Simulation summary

At the HSE03 level, rock-salt RbH shows a calculated lowest direct bandgap of 3.627 eV. When it is measured, the band gap is 4.91 eV (powder, optical transmission).
According to PBE0@PBE, AlNbO4 [P-4m2] (at 5 GPa) has a calculated lowest direct bandgap of 4.965 eV.
According to r2SCAN meta-GGA, Zn6S5Se [P-4m2] (ε = +4.5% along [110], all other strain components zero) has a calculated lowest direct bandgap of 2.288 eV.
According to DFT (PBEsol), LaBiAl2O6 [R32] (-1% equibiaxial strain in (0001)) has a calculated lowest direct bandgap of 2.903 eV.